formula  symmetry  case  theory  remark  result  expt.
Al3 Co4 Ta1  I4/mmm, No. 139  (100) facet, t$_{film}$ = 4.1 Å  EAM (force field)  -  surface energy 1.44 J/m2  -
B-vanadium pentoxide  -  Co-for-vanadium substitution (Co$_{V}$), substitution level 1/8  DFT-HSE06  -  calculated widest gap near the Fermi level 2.014 eV; calculated gap between filled and empty levels 2.014 eV; net spin moment of the cell 2 μB; largest spin moment on one atom 1.001 μB  undoped V2O5 (layered bulk V2O5, Pmmn): optical gap 2.35 eV (optical measurement from earlier literature)
Mo2CoNi2Si4  P-3m1  -  DFT-HSE06  -  calculated band gap 0.00 eV  -
Ir9 Mn2 Rh1  P4/mmm, No. 123  Au-for-Rh substitution (AuRh), substitution level 1/4  MGGAC  doubtful  density of states within about 0.4 eV of the Fermi level 1.010 states/eV per atom; spin polarisation near the Fermi level 30.29 %; net spin moment of the cell 20.05 μB; largest spin moment on one atom 3.587 μB  -